First-principles data

crystal & symmetry & case & method & remark & result & lab value \\
\hline
ordered ZrAs$_{0.5}$P$_{0.5}$ & R3m & - & MACE-MPA-0 (machine-learned potential) & without LO-TO splitting & highest-frequency Γ mode without LO–TO splitting 314 cm⁻¹ & - \\
Sr$_{2}$Fe$_{2}$OS$_{2}$H$_{2}$ & I4/mmm & - & r2SCAN+rVV10 & - & volume per atom 15.7 Å³/atom & - \\
Al$_{3}$BP$_{4}$ & R3m & - & HSE06 hybrid DFT & - & volume per atom 18.3 Å³/atom & - \\
SiC (silicon carbide) & C2/m & - & DFT (PBEsol) & - & volume per atom 10.7 Å³/atom & SiC (R3m): volume 10.33 Å³/atom (diffraction) \\
Hf2PdSi2 & Immm & at 4.5 GPa & r2SCAN+D3(BJ) & - & DOS near E$_{F}$ (about ±0.2 eV) 0.472 states/eV per atom & - \\
MgPtPd$_{2}$ & P4/mmm & - & PET-OMat-S (machine-learned potential) & - & bulk modulus 143 GPa & - \\
ordered Ba$_{0.75}$Sr$_{0.25}$Si$_{2}$ & R32 & - & DFT (PBEsol) & - & volume per atom 24.2 Å³/atom & - \\
ZrNi$_{2}$P$_{2}$ & I4/mmm & - & DFT (PBEsol) & - & DOS near E$_{F}$ (about ±0.2 eV) 0.378 states/eV per atom & - \\
Cs$_{3}$TlF$_{4}$ & R3m & - & GW (G0W0@r2SCAN) & - & calculated min. direct gap 7.293 eV & - \\
MgSc$_{2}$O$_{4}$ & Fd$\bar{3}$m & - & DFT (PBEsol) & without LO-TO splitting & highest-frequency Γ mode without LO–TO splitting 617 cm⁻¹ & - \\
NbRu$_{2}$ & Immm & - & DFT (PBEsol) & - & aggregate shear-wave velocity V$_{S}$ 2.826 km s⁻¹; Debye characteristic temperature from elastic data 385.4 K & - \\
RbIr$_{2}$As$_{2}$ & I4/mmm & - & r2SCAN meta-GGA & - & DOS near E$_{F}$ (about ±0.2 eV) 0.257 states/eV per atom & - \\
AgHg$_{2}$GaSe$_{2}$S$_{2}$ & Cm & - & DFT (PBEsol) & - & modulus of rigidity (Hill average) 13.72 GPa; E$_{Hill}$ 37.43 GPa; VRH Poisson's ratio 0.364; aggregate compressional wave velocity V$_{P}$ 3.088 km s⁻¹; aggregate shear-wave velocity V$_{S}$ 1.427 km s⁻¹; Debye characteristic temperature from elastic data 164.4 K & - \\
PbGe$_{3}$O$_{8}$ & P2/m & - & DFT (PBEsol) & - & harmonic mean of the directional hole effective masses 1.752 m₀; modulus of rigidity (Hill average) 96.88 GPa; E$_{Hill}$ 248.8 GPa; VRH Poisson's ratio 0.284; aggregate compressional wave velocity V$_{P}$ 6.644 km s⁻¹ & - \\
Cd$_{4}$Zn$_{3}$S$_{6}$Se & R3m & pressurized to 3 GPa & HSE06 hybrid DFT & - & calculated min. direct gap 1.818 eV & - \\
B2 barium telluride & - & -0.5% (001) biaxial strain & DFT (PBEsol) & - & volume per atom 35.9 Å³/atom & unstrained BaTe (Fm-3m): volume 42.62 Å³/atom (diffraction) \\
Hf$_{2}$ZrTeS$_{4}$Se & Cm & - & r2SCAN+D3(BJ) & - & ρ 5.824 g/cm3; ⟨d$_{NN}$⟩ 2.586 Å; unit-cell edge length a 14.19 Å; unit-cell edge length b 3.715 Å; lattice parameter c 8.823 Å; β angle of the conventional unit cell 106.2 ° & - \\
Ge3SnTe4 & I-42m & on the lattice of Cd3SnTe4 & r2SCAN meta-GGA & without LO-TO splitting & highest-frequency Γ mode without LO–TO splitting 138 cm⁻¹ & - \\
BaIrGe & P4/nmm & +3% (001) biaxial strain & DFT (PBEsol) & - & softest optical mode frequency at q = 0 (negative if unstable) 77.27 cm⁻¹ & - \\
α-beryllium oxide & - & +2% (10$\bar{1}$0) biaxial strain & PET-MAD-S 1.6 (machine-learned potential) & - & volume per atom 7.1 Å³/atom & unstrained BeO (P63mc): volume 6.90 Å³/atom (diffraction) \\
SrCoO$_{6}$Cl & P312 & - & LDA+U & - & calculated E$_{gap}$ 1.77 eV & - \\
Rb2MgGeTe4 & I-42m & +1.6% biaxial strain in the (100) plane, other dimensions held & r2SCAN meta-GGA & - & ⟨d$_{NN}$⟩ 2.915 Å; shortest Mg nearest-neighbour distance 2.858 Å; longest Mg bond length in the first coordination shell 2.858 Å & - \\
Ti3S2Te4 & P3m1 & at 4 GPa & DFT-LDA & - & DOS near E$_{F}$ (about ±0.2 eV) 0.453 states/eV per atom & - \\
ordered Cd$_{0.5}$Hg$_{0.25}$Zn$_{0.25}$Te & Cm & - & r2SCAN meta-GGA & without LO-TO splitting & highest-frequency Γ mode without LO–TO splitting 170 cm⁻¹ & - \\
CuCd$_{2}$As$_{2}$O$_{8}$ & P$\bar{1}$ & - & mTASK & - & net spin moment 0.08 Bohr magnetons per atom & - \\
chalcopyrite MgSiAs2 & I-42d & - & GW (G0W0@PBEsol) & - & calculated E$_{gap}$ 1.70 eV & optical gap 1.83 eV (at an unstated temperature) \\
SrCaMgPSb & Cmc21 & - & sX-LDA & - & calculated E$_{gap}$ 1.16 eV & - \\
EuMnSbF & Pmmn & pressurized to 4.5 GPa & PET-OMat-S (machine-learned potential) & - & softest optical mode frequency at q = 0 (negative if unstable) 62.56 cm⁻¹ & - \\
CaPbTi$_{2}$O$_{6}$ & Pmm2 & - & mBJ & - & harmonic mean of the directional hole effective masses 1.614 m₀ & - \\
ordered Cd$_{0.5}$Zn$_{0.5}$S$_{0.875}$Se$_{0.125}$ & P3m1 & - & r2SCAN meta-GGA & - & formation energy per atom -0.86 eV atom⁻¹ & - \\
NbIr & P4/mmm & - & r2SCAN meta-GGA & - & volume per atom 15.8 Å³/atom & volume 15.68 Å³/atom (diffraction) \\
Al$_{2}$PBi & I$\bar{4}$2d & - & AM05 & doubtful & average electron effective mass 0.32 m₀ & - \\